Simulation summary

According to r²SCAN, ordered Sn<sub>0.5</sub>Ge<sub>0.5</sub>Se<sub>0.5</sub>Te<sub>0.5</sub> [R3m] (+1.12% shear strain between [0001] and [1-100]) has a mean electron mass of 0.20 m_e.

According to GFN1-xTB (tight binding), W2Mo2SSe7 [P3m1] (-0.5% biaxial strain in the (0001) plane) has a hole mass (harmonic mean over directions) of 1.244 m_e, an energy relative to the unstrained cell of 0.534 meV/atom and a mean in-plane stress, positive in tension of -0.917 GPa.

At the GGA-PBE level, CoCuNi<sub>2</sub> [P2/m] (-0.8% uniaxial strain along [010]) shows a density of states within about 0.2 eV of the Fermi level of 1.273 states/eV per atom, a mean Fermi velocity of 2.449 10⁵ m/s, a spin polarisation near the Fermi level of -71.54 % and a largest spin moment on one atom of 1.675 μB.

According to GGA-PBEsol, GeN<sub>2</sub>OSi [P2<sub>1</sub>] (+1% biaxial strain in the (100) plane) (remark: without LO-TO splitting) has a top optical phonon of 981 cm-1.

At the HSE06@PBE level, AlGa<sub>2</sub>Sb<sub>3</sub> [Imm2] shows a calculated smallest direct gap of 0.819 eV.

According to PBE+D3(BJ), Mo<sub>3</sub>S<sub>4</sub>Se<sub>4</sub>V [P3m1] (-0.5% biaxial strain in the (0001) plane) has a lattice constant a of 3.196 Å, a lattice constant c of 24.68 Å, a density of 5.956 g/cm³, a mean distance to the nearest neighbour of 2.425 Å, a shortest distance from Mo to its first shell of neighbours of 2.398 Å and a longest distance from Mo to its first shell of neighbours of 2.522 Å.

At the PET-MAD-S 1.6 (machine-learned potential) level, AlGa<sub>2</sub>PSb<sub>2</sub> [P3m1] (+0.75% biaxial strain in the (0001) plane) shows an energy relative to the unstrained cell of 1.122 meV/atom and a mean in-plane stress, positive in tension of 0.887 GPa.

At the GGA-PBE level, Ge3SiO8 [Immm] (-1.2% uniaxial strain along [100]) shows a calculated band gap of 2.1 eV.

According to PET-MAD-S 1.6 (machine-learned potential), C<sub>5</sub>Mo<sub>2</sub>TaW<sub>2</sub> [P-6m2] (P-6m2 order with 7% unlike pairs) has a volume of 11 Å³/atom.

According to CHGNet 0.3.0 (machine-learned potential), CaO<sub>4</sub>SrV [I4mm] (+1.5% shear strain between [110] and [001]) has an energy relative to the unstrained cell of 0.382 meV/atom and a shear stress of 0.654 GPa.

According to PET-OMat-S (machine-learned potential), NiAg2Cu4 [I4mm] (-3% biaxial strain in the (001) plane) has an energy relative to the unstrained cell of 2.004 meV/atom and a mean in-plane stress, positive in tension of -0.911 GPa.

In the lab, unstrained Ga2O3 (C2/m) shows a volume of 10.44 Å³/atom (273 K, diffraction). According to GGA-PBEsol, corundum-type Ga<sub>2</sub>O<sub>3</sub> (-1% uniaxial strain along [0001]) has a volume of 10 Å³/atom.

According to HSE06@PBE, a free-standing 2D crystal of Br<sub>2</sub>Cd (on the lattice of HgBr2) has an ionization energy of 8.1 eV.

At the GGA-PBE level, ordered BaHf<sub>0.5</sub>Zr<sub>0.5</sub>O<sub>3</sub> [Fm-3m] (+1.5% uniaxial strain along [110]) shows a mean electron mass of 0.49 m_e.

According to GGA-PBEsol, SrCa3F8 [Pm-3m] (+1% uniaxial strain along [111]) has a lowest optical phonon at the zone centre (negative if imaginary) of 115.1 cm⁻¹, a mean electronic relative permittivity of 2.305, a long-wavelength refractive index (mean over directions) of 1.518 and a birefringence (extraordinary less ordinary index) of -0.002.

At the GGA-PBE level, a sheet of PbSnS2 (+1.5% biaxial strain in its plane) shows a hole mass (harmonic mean over directions) of 0.537 m_e, an energy relative to the unstrained cell of 2.822 meV/atom and a mean in-plane stress, positive in tension of 0.685 N/m.